{"compound": "Ba₂MgN₆C₆O₆", "space_group": "R3̄", "method": "HSE", "mean atomic volume [Å3/atom]": 11.5, "measured": "volume 11.37 Å³/atom (153 K, diffraction)"}
{"compound": "Ag₂Al₂STe₃", "space_group": "Pc", "system": "ordered P1 structure with 42% unlike-atom pairs", "method": "HSE", "mean atomic volume [Å3/atom]": 28.3}